Computed values

[r²SCAN] barium dioxide (BaO2) (Cmce): cell volume per atom = 17.6 Å3/atom; vs experiment: BaO2 (I4/mmm): volume 16.33 Å³/atom (diffraction)
[r²SCAN] SrAu(SeO3)2 (C2/c): cell volume per atom = 16.6 Å3/atom